DFT results

Hf2Ru6C in Fm-3m; DFT-PBEsol; V/N: 13.8 Å³ per atom
LaCoRhPt3 in Imma; SevenNet-0 (machine-learned potential) (remark: not the ground state); V/N: 18.0 Å³ per atom
Na5InO4 in Pmmn; DFT-PBEsol; V/N: 15.3 Å³ per atom
Mg2HgZnSe2S2 in C2; WC; V/N: 24.0 Å³ per atom
MnCuFeGe3 in Imma; DFT-PBEsol; V/N: 14.1 Å³ per atom
half-Heusler CaAuBi; DFT-r2SCAN; V/N: 27.5 Å³ per atom [experiment: volume = 26.80 Å³/atom (diffraction)]
CuGaOS in P21/c; DFT-HSE06; V/N: 17.2 Å³ per atom
Er2Zr2O7 in C2/m; DFT-r2SCAN; V/N: 16.2 Å³ per atom
MgZn3S2Te2 in Pmm2; DFT-PBEsol; V/N: 24.2 Å³ per atom
cryolite-type sodium hexafluoroscandate; DFT-PBEsol; V/N: 13.1 Å³ per atom [experiment: volume = 13.20 Å³/atom (diffraction)]
Sc4HfTiNb2Ge4 in I-42m; DFT-r2SCAN; V/N: 19.3 Å³ per atom
Mg2CdSc6In3 in C2/m; DFT-HSE06; V/N: 22.4 Å³ per atom